DFT results

NaCl-type MgSe by LDA (remark: without LO-TO splitting) => highest zone-center phonon frequency 197 cm⁻¹
zinc blende AlP (space group F-43m, #216), under uniaxial strain of +1% in the [111] direction by PBEsol (remark: without LO-TO splitting) => highest zone-center phonon frequency 433 cm⁻¹ [experimental value: unstrained AlP (sphalerite, F-43m): zone-centre TO phonon 439 cm⁻¹ (298 K)]
TiTaCo6 (space group P-6m2) by PBEsol (remark: without LO-TO splitting) => highest zone-center phonon frequency 308 cm⁻¹
KLaS2 (space group R-3m), at 3 GPa by PBEsol (remark: without LO-TO splitting) => highest zone-center phonon frequency 252 cm⁻¹
RhNiAg2 (space group P4/mmm) by MACE-MPA-0 (machine-learned potential) (remark: without LO-TO splitting) => highest zone-center phonon frequency 195 cm⁻¹
BAl2As2Sb (space group I-4m2) by PBEsol (remark: without LO-TO splitting) => highest zone-center phonon frequency 559 cm⁻¹
Si2CSn (space group Fmm2, #42) by PBE (remark: without LO-TO splitting) => highest zone-center phonon frequency 668 cm⁻¹
antifluorite Mg2Si, -1.5% (001) biaxial strain by r2SCAN (remark: without LO-TO splitting) => highest zone-center phonon frequency 299 cm⁻¹ [experimental value: unstrained Mg2Si (Fm-3m): highest zone-centre phonon 267 cm⁻¹ (at 300 K)]